DFT results

- Hg<sub>3</sub>Al<sub>2</sub>Cl<sub>8</sub> [P-1]: r²SCAN+D4 ΔH<sub>f</sub> -1.37 eV per atom
- La<sub>4</sub>Fe<sub>3</sub>RuO<sub>12</sub> [P-1]: r²SCAN+U ΔH<sub>f</sub> -2.75 eV per atom
- KAu<sub>2</sub>Bi [P4/nmm]: r²SCAN+rVV10 V/N 28.1 Å³/atom
- Sr<sub>2</sub>PO<sub>3</sub>F<sub>3</sub> [Cc]: HSE06 calculated min. direct gap 7.32 eV
- K4NaMn6Sb6 [I4/mmm]: PBE calculated band gap 0.00 eV
- KSn2Br5 [I4/mcm]: HSEsol V/N 30.8 Å³/atom
- CoCrCl<sub>4</sub> [P2<sub>1</sub>2<sub>1</sub>2]: r²SCAN+U+rVV10 largest site-resolved magnetic moment 3.43 μ_B, magnetic polarization J 0.00 T, energy advantage of parallel spin alignment over the best alternative arrangement -34 meV per magnetic atom
- SrCuScSe<sub>3</sub> [Cmcm]: r²SCAN+rVV10 total magnetic moment per atom 0.00 Bohr magnetons per atom
- CsScBr<sub>3</sub> [P6<sub>3</sub>/mmc]: r²SCAN+rVV10 V/N 31.8 Å³/atom
- GeAs<sub>4</sub>Te<sub>5</sub> [P3m1]: r²SCAN+rVV10 V/N 27.6 Å³/atom
- ordered RbAcSe<sub>0.5</sub>S<sub>1.5</sub> [Pm]: DD-r²SCANH with spin-orbit coupling DD-r²SCANH E<sub>g</sub>(min. direct) − E<sub>g</sub>(fundamental) 0.03 eV
- TlHg2GaTe4 [I-42m]: HSE06 calculated band gap 0.00 eV
- RbZn4P3 [R-3m]: LAK V/N 21.4 Å³/atom; vs measured: RbZn4P3 (P4/mmm): volume 20.74 Å³/atom (200 K, diffraction)
- LaAuAl [P6<sub>3</sub>/mmc]: r2SCAN total magnetic moment per atom 0.00 Bohr magnetons per atom
- KAl(CO<sub>3</sub>)<sub>2</sub> [R-3m]: r²SCAN+rVV10 total magnetic moment per atom 0.00 Bohr magnetons per atom
- Cs<sub>2</sub>Se [I4/mmm]: rev-vdW-DF2 ΔH<sub>f</sub> -1.05 eV per atom